Computed values

## COS (R3m)
DSH results
calculated Eg: 8.7 eV

## MgZn4SSe4 (R3m), +0.75% biaxial strain in the (10-10) plane
GGA-PBEsol results
electron effective mass: 0.12 m_0

## Cu3 Ni1 O6 (Cmmm)
GGA-PBEsol results
remark: doubtful
E_f: -0.5 eV atom⁻¹

## Ti2Rh2Co2ZnAl (Imma)
GGA-PBEsol results
polycrystalline P-wave velocity: 6.107 km/s
transverse acoustic velocity vT in polycrystalline form: 3.029 km/s
Debye temperature from elastic constants: 432.9 K

## Mg1 Pb1 Te6 Zn4 (P3m1)
evGW@r2SCAN results
calculated Eg: 1.5 eV

## Sc8AsP5Te2 (Immm)
SevenNet-l3i5 (machine-learned potential) results
E_f: -1.4 eV atom⁻¹

## Ce1 In2 (Cmmm)
GGA-PBEsol results
magnetic moment: 0.0 μB/atom

## Cl3 Cu1 Na2 (I4/mmm)
r²SCAN results
remark: doubtful
directionally averaged hole effective mass (harmonic mean): 1.394 m_0

## Cr1 Ta8 (I4/mmm)
GGA-PBEsol results
bulk elastic modulus: 211 GPa

## CdSb2 (Pa-3)
MS-B86bl results
E_f: 0.2 eV atom⁻¹

## Fe2CoPd9 (P4/mmm)
GGA-PBEsol results
cell volume per atom: 14 Å^3/atom

## Hf1 Mo2 Si4 Zr3 (Amm2), under biaxial strain of +2% in the (001) plane
HSE12 results
density of states within about 0.2 eV of the Fermi energy: 0.254 states/eV per atom
strain-induced change in total energy: 14.58 meV atom⁻¹
mean in-plane stress (negative in compression): 6.649 GPa

## Sr2IrBiO6 (P-1)
GGA-PBEsol results
remark: not the ground state
density of states within about 0.2 eV of the Fermi energy: 0.551 states/eV per atom
spin polarization near EF: -30.53 %
largest atomic spin magnetic moment: 0.532 μB

## Hf1 Pd1 Sb1 (P-62m), under biaxial strain of -0.5% in the (0001) plane
GGA-PBEsol results
cell volume per atom: 19 Å^3/atom

## Au2 Ga1 Mg1 (Fm-3m)
PET-OMat-S (machine-learned potential) results
cell volume per atom: 18 Å^3/atom
experimental value: Au2 Ga1 Mg1 (P63/mmc): volume = 17.91 Å³/atom (297 K, diffraction)

## Ni1 Pd1 Si2 Zr1 (I-4m2)
HSE results
remark: without LO-TO splitting
maximum zone-center phonon frequency (no LO-TO splitting): 514 cm-1

## Mg1 Se5 Sn4 (I4/m)
MACE-MPA-0 (machine-learned potential) results
remark: without LO-TO splitting
maximum zone-center phonon frequency (no LO-TO splitting): 183 cm-1

## disodium hexafluoroiridate (P-31m), under 5 GPa pressure
r²SCAN results
largest atomic spin magnetic moment: 0.598 μB

## MgFe3O4 (Pm-3m), spins 120° order
GGA-PBEsol results
remark: doubtful
energy relative to the FM-initialized state: 157.8 meV per Fe atom

## ReFeAl (I4mm)
r2SCAN-L results
remark: doubtful: it includes the strain energy of another functional's geometry
E_f: -0.2 eV atom⁻¹

## Hf2SnC MAX phase (P63/mmc)
PET-OMat-S (machine-learned potential) results
E_f: -0.8 eV atom⁻¹

## Pb4 S6 Se1 Sn3 (Cm), uniaxially strained by -2% along [010]
PET-OMAD-S (machine-learned potential) results
cell volume per atom: 25 Å^3/atom

## iridium(IV) sulfide (P42/mnm)
LDA results
density of states within about 0.2 eV of the Fermi energy: 0.924 states/eV per atom

## phenanthrene (C14H10), under 1.5 GPa pressure
MACE-MPA-0+D3(BJ) (machine-learned potential) results
remark: doubtful: it relaxed to a cell whose proportions differ from the given one's by over 8%; without LO-TO splitting
maximum zone-center phonon frequency (no LO-TO splitting): 3185 cm-1
experimental value: C14H10 (P21) at ambient pressure: highest zone-centre phonon = 3088 cm⁻¹ (295 K, Raman scattering)